DFT results

| Compound | Space group | Case | Method | Result | measured |
|---|---|---|---|---|---|
| VTaC2 (vanadium tantalum carbide) | P-6m2 | - | MACE-MPA-0 (machine-learned potential) | shear modulus (Hill average) 60.14 GPa; Young's modulus (Hill average) 164.5 GPa; elastic constant C11 236.3 GPa; elastic constant C12 208.2 GPa; elastic constant C13 112.9 GPa; elastic constant C33 577.9 GPa | - |
| elpasolite AgCl6Cs2Sb | - | P = 2 GPa | DFT-PBE | volume 30.0 Å³/atom | AgCl6Cs2Sb (Fm-3m) at ambient pressure: volume = 30.32 Å³/atom (213 K, diffraction) |
| cubic SZn | - | - | DFT (LDA) | Poisson's ratio (Hill average) 0.315; longitudinal speed of sound in a polycrystal 5.602 km/s; transverse speed of sound in a polycrystal 2.912 km/s; elastic Debye temperature 366.6 K | Poisson's ratio = 0.28 (multispectral grade), longitudinal speed of sound = 5.31 km/s (sphalerite), transverse speed of sound = 2.56 km/s (sphalerite, mean value for mineral), Debye temperature = 346 K (from elastic constants, from measured elastic constants) |
| GaAlN2 (gallium aluminum nitride) | P3m1 | - | GW (G0W0 from PBE) | calculated band gap 4.28 eV | - |